First-principles data

intermetallic Y<sub>3</sub>PdIn<sub>2</sub>Al<sub>3</sub> (space group P-62m) / r2SCAN+SOC (remark: doubtful: it includes the strain energy of another functional's geometry) / ΔE<sub>f</sub> -0.74 eV atom⁻¹
Sc<sub>4</sub>Cr<sub>2</sub>MnReC<sub>2</sub>Si<sub>4</sub> (space group P1) / DFT (r2SCAN) (remark: doubtful) / ΔE<sub>f</sub> -0.62 eV atom⁻¹
intermetallic TaW<sub>5</sub>Mo<sub>6</sub> (space group Immm), neutral Mo on the W site (Mo<sub>W</sub>) (site 2 of 3), 24-atom cell / optB88-vdW / DOS within ~0.4 eV of E<sub>F</sub> 0.514 states/eV per atom
cobalt aluminum germanide Co<sub>2</sub>AlGe<sub>2</sub>, (0001)-cut slab, about 9 Å thick (on the ordered crystal's own axes), with Sn for the outermost Ge / DFT (r2SCAN) / electron work function 4.21 eV
Ba<sub>2</sub>YB<sub>2</sub>O<sub>6</sub>Cl (space group P2<sub>1</sub>/m), neutral Ba monovacancy (V<sub>Ba</sub>) (15-fold site), 48-atom cell / DFT (r2SCAN) / largest on-site spin moment 0.307 μB
intermetallic ZrGa<sub>2</sub>Al<sub>3</sub> (space group C2/c), (001) slab, 3.9 Å film / hybrid DFT (HSE06) / DOS within ~0.2 eV of E<sub>F</sub> 0.337 states/eV per atom
Mg2Ti4CN (space group P-3m1) / DFT (LDA) (remark: doubtful: it includes the strain energy of another functional's geometry) / ΔE<sub>f</sub> -0.84 eV atom⁻¹
MgPt6Sn (space group P4/mmm), neutral Sn vacancy, 32-atom cell, from the pure elements / DFT (r2SCAN) / E<sub>form</sub> 2.60 eV
intermetallic TaIr<sub>7</sub> (space group Fm-3m), neutral C interstitial (C<sub>i</sub>), 32-atom cell / DFT (r2SCAN) / DOS within ~0.4 eV of E<sub>F</sub> 0.668 states/eV per atom
intermetallic BaCaPb<sub>4</sub> (space group Pnma) / DFT (PBEsol) / DOS within ~0.4 eV of E<sub>F</sub> 0.516 states/eV per atom
chalcopyrite CuGaTe<sub>2</sub> / hybrid DFT (HSE06) / theoretical widest gap in the density of states around E<sub>F</sub> 1.362 eV / theoretical highest occupied to lowest unoccupied eigenvalue gap 1.362 eV [experimental value: band gap 1.2 eV]
magnesium lead selenide MgPbSe<sub>2</sub> (space group C2/m), (100) slab, 4.0 Å film / rVV10 / electron affinity (EA) 2.93 eV